Q: What does PBEsol give for Ta$_{7}$W intermetallic in Cmmm ([100] axis strained uniaxially by -1%)?
A: The density of states within about 0.2 eV of the Fermi level is 1.153 states/eV per atom, the energy relative to the unstrained cell is 0.951 meV/atom and the uniaxial stress, positive in tension is -1.705 GPa.

Q: What does r2SCAN+rVV10 give for the zirconium tantalum tin sulfide ZrTaSnS$_{6}$ in Cm?
A: The lattice constant a is 19.03 Å, the lattice constant b is 3.561 Å, the lattice constant c is 5.855 Å, the density is 4.881 g/cm³, the mean distance to the nearest neighbour is 2.500 Å and the β of the conventional cell is 90.51 °.

Q: What does PBEsol give for As1 Au4 K2 P1 in P1?
A: The density is 6.515 g/cm³, the mean distance to the nearest neighbour is 2.662 Å, the lattice constant a is 7.987 Å, the lattice constant b is 8.535 Å and the lattice constant c is 12.78 Å.

Task: estimate the PET-OMAD-S (machine-learned potential) result for the magnesium lithium tin sulfide MgLi$_{2}$SnS$_{4}$ in I$\bar{4}$2m.
Answer: volume 21.7 Å³ per atom

Task: estimate the HSE06+D3(BJ) result for C$_{2}$H$_{6}$N$_{10}$O$_{2}$ in P$\bar{1}$ (under 6 GPa).
Answer: computed band gap 4.23 eV

Q: What does r2SCAN give for the zinc rhodium silicide ZnRhSi$_{2}$ in P4/nmm ([010] axis strained uniaxially by +1.5%)?
A: The density of states within about 0.2 eV of the Fermi level is 0.281 states/eV per atom, the energy relative to the unstrained cell is 1.290 meV/atom and the uniaxial stress, positive in tension is 1.742 GPa.

Task: estimate the r2SCAN result for ordered TlBr$_{0.8}$I$_{0.2}$ in C2/m (+1.5% (001) biaxial strain).
Answer: mean electron effective mass 0.34 electron masses

Q: What does r2SCAN+SOC give for Ta$_{2}$MnAu$_{9}$ intermetallic in P4/mmm?
A: The density of states within about 0.4 eV of the Fermi level is 0.922 states/eV per atom, the largest spin moment on one atom is 4.336 μB and the largest orbital moment on one atom, in size is 0.020 μB.

Task: estimate the PBEsol result for Ru2NiCu5 in P3m1.
Answer: density of states within about 0.2 eV of the Fermi level 0.832 states/eV per atom

Task: estimate the LDA result for Ni$_{5}$In$_{2}$Pb intermetallic in I4/mmm.
Answer: computed band gap 0.00 eV

Q: What does MACE-MPA-0+D3(BJ) (machine-learned potential) give for Cd1 Cl1 I1 in P2/m?
A: The energy relative to the C2/m order is 3.773 meV/atom.

Q: What does r2SCAN give for TaNbCo3Al3 in P4mm (-1% biaxial strain in the (001) plane)?
A: The lattice constant a is 3.806 Å, the lattice constant c is 7.526 Å, the density is 8.099 g/cm³, the mean distance to the nearest neighbour is 2.506 Å, the shortest distance from Ta to its first shell of neighbours is 2.419 Å and the longest distance from Ta to its first shell of neighbours is 2.419 Å.

Task: estimate the LDA result for MgAu$_{2}$Ga intermetallic in P6$_{3}$/mmc.
Answer: density of states within about 0.2 eV of the Fermi level 0.223 states/eV per atom

As measured, OsF6 (Pnma) has a volume of 14.16 Å³/atom (diffraction).
Task: estimate the LDA result for osmium hexafluoride in P$\bar{3}$1m.
Answer: volume 11.3 Å³ per atom

Task: estimate the PBEsol result for the barium lead tantalum oxide BaPbTa$_{2}$O$_{6}$ in P4/mmm.
Answer: density of states within about 0.2 eV of the Fermi level 0.339 states/eV per atom

Q: What does MACE-MPA-0 (machine-learned potential) give for Mg$_{2}$HfAl intermetallic in P4/mmm?
A: The bulk modulus is 67 GPa.

Q: What does PET-OMAD-S (machine-learned potential) give for C1 Li1 Sc2 Sn1 in P4/mmm?
A: The lowest optical phonon at the zone centre (negative if imaginary) is 135.4 cm⁻¹.

Task: estimate the PBEsol result for FeCoPt$_{2}$ intermetallic in Pmmm.
Answer: computed band gap 0.00 eV

Q: What does MACE-MPA-0 (machine-learned potential) give for Bi2RuScO6 in P4/mmm?
A: The volume is 13.1 Å³ per atom.

Task: estimate the PBEsol result for CuAgBiF8 in Cm (-0.75% uniaxial strain along [100]).
Answer: density of states within about 0.4 eV of the Fermi level 0.369 states/eV per atom, spin polarisation near the Fermi level -10.93 %, largest spin moment on one atom 0.654 μB, energy relative to the unstrained cell 0.237 meV/atom and uniaxial stress, positive in tension -0.226 GPa

Task: estimate the PBEsol result for ordered Cd$_{0.25}$Zn$_{0.75}$O in R$\bar{3}$m.
Answer: formation energy -1.28 eV per atom

Task: estimate the LDA result for Pd$_{2}$AuAgSn$_{4}$ intermetallic in P$\bar{3}$m1.
Answer: density of states within about 0.2 eV of the Fermi level 0.381 states/eV per atom

As measured, C2H5Cl (P21/c) has a = 5.282, b = 9.815 Å (single crystal, 100 K, single-crystal X-ray diffraction, on the paper's own axes).
Q: What does r2SCAN+D3(BJ) give for C$_{2}$H$_{5}$Cl in P2$_{1}$/c (under 2 GPa)?
A: The lattice constant a is 5.019 Å, the lattice constant b is 9.210 Å, the lattice constant c is 7.247 Å, the density is 1.523 g/cm³, the mean distance to the nearest neighbour is 1.177 Å and the shortest distance from H to its first shell of neighbours is 1.084 Å.

Q: What does PET-OMat-S (machine-learned potential) give for B3 Li1 S5 in P1?
A: The shear modulus (Hill average) is 16.81 GPa, the Young's modulus (Hill average) is 41.43 GPa, the Poisson's ratio (Hill average) is 0.232, the longitudinal speed of sound in a polycrystal is 4.951 km/s, the transverse speed of sound in a polycrystal is 2.924 km/s and the elastic Debye temperature is 363.1 K.